DFT results

[WC] (100) Si5C surface (Imm2, #44), film 3.5 angstroms in thickness: computed band gap = 0.8 eV
[LAK] YAl2 (I4_1/amd, #141) (remark: doubtful): density of states within about 0.4 eV of the Fermi level = 0.444 states/eV per atom
[r2SCAN] (0001) Te surface (P3_121, #152), film 6.0 angstroms in thickness: ionization potential = 5.8 eV [measured: Te (P3121): ionisation energy 4.9 eV (photoemission threshold)]
[PBE] M-type LuTaO4 (C2/c), (010) surface, 5.4 Å film: surface energy = 1.3 J/m²
[r2SCAN+rVV10] Na3AgIn2 (Fd-3m, #227): density of states within about 0.4 eV of the Fermi level = 0.331 states/eV per atom
[rev-vdW-DF2] orthorhombic Sb2Se3, substitutional Si impurity at the Sb site (Si(Sb)) (5-fold site), with 12.5% silicon: lattice constant a = 11.95 Å, lattice constant b = 3.931 Å, lattice constant c = 11.47 Å, mean distance from the doped site to its 5 nearest neighbours = 2.624 Å, change in volume per atom = -1.579 %
[PBE0@PBE] GaAl2PAs2 (P3m1), (11-20) surface, 5.9 Å film: computed band gap = 1.6 eV
[PBEsol] TaWSe4 (P-6m2, #187), substitutional I impurity at the Se site (I(Se)) (next to 3 W), on 1 of 16 sublattice sites: density of states within about 0.4 eV of the Fermi level = 0.339 states/eV per atom
[PBEsol] (100) AgO4I surface (I-42m, #121), film 7.8 angstroms in thickness: surface energy = 0.1 J/m²
[HSE06@PBE] InGaSeTe (P3m1), sheet, 4 layers: computed band gap = 0.8 eV
[SevenNet-l3i5 (machine-learned potential)] ordered Zr0.25Ti0.75Si2 (Cm, #8), neutral antisite Zr on the Ti sublattice (Zr(Ti)) (site 1 of 2), 24-atom simulation cell, with respect to the elemental phases: formation energy = 0.0 eV
[PET-OMat-S (machine-learned potential)] (010) orthorhombic PtGe surface, film 7.5 angstroms in thickness: surface energy = 1.0 J/m²
[LDA] (010) Al4PAsSb2 surface (Cm, #8), film 6.2 angstroms in thickness: electron affinity = 5.0 eV
[r2SCAN] wurtzite SiC: volume = 10 Å³ per atom [measured: volume 10.34 Å³/atom (diffraction)]
[PBE] orthorhombic LaScO3 (Pnma, #62): computed smallest direct gap = 4.175 eV [measured: band gap 6.0 eV (onset of optical conductivity)]
[HSE06] (11-20) GaAl2Sb3 surface (P3m1, #156), film 10.9 angstroms in thickness: electron affinity = 4.1 eV
[GFN1-xTB (tight binding)] CuAg3Br4 (P-43m, #215): hole mass (harmonic mean over directions) = 2.564 m_e, shear modulus (Hill average) = 6.50 GPa, Young's modulus (Hill average) = 18.52 GPa, highest zone-centre vibration of the computed cell = 175.1 cm⁻¹, energy of mixing from AgBr and CuBr in the F-43m structure = -13.45 meV/atom, Poisson's ratio (Hill average) = 0.424
[PET-OMat-S (machine-learned potential)] WSiGe (Pmmn), (010) surface, 16.0 Å film: surface energy = 1.6 J/m²
[PBEsol] (10-10) RuCu surface (R-3m, #166), film 6.0 angstroms in thickness: surface energy = 2.5 J/m²
[LDA] Cd3HgSeTe3 (R3m, #160), substitutional P impurity at the Se site (P(Se)), on 1 of 4 sublattice sites (remark: doubtful): substitution energy = 1.4 eV
[PBE+D3(BJ)] YCI (C2/m, #12), 2D sheet, 2-layer-thick film: density of states within about 0.2 eV of the Fermi level = 0.283 states/eV per atom
[HSE06] orthorhombic InS (Pnnm, #58): computed smallest direct gap = 2.320 eV [measured: smallest direct gap 2.58 eV (orthorhombic, single crystal, 10 K, optical absorption)]
[r2SCAN] SnPbGe2Se2S2 (P1, #1) (remark: doubtful: it includes the strain energy of another functional's geometry): formation energy = -0.3 eV per atom
[HSEsol] InGa2AlAs4 (P-4m2, #115), neutral As monovacancy (V(As)) (next to 2 Ga and 2 In), cell size N_atoms = 64: computed widest gap near the Fermi level = 0.715 eV, computed gap between filled and empty levels = 0.230 eV, net spin moment of the cell = 1 μB, largest spin moment on one atom = 0.094 μB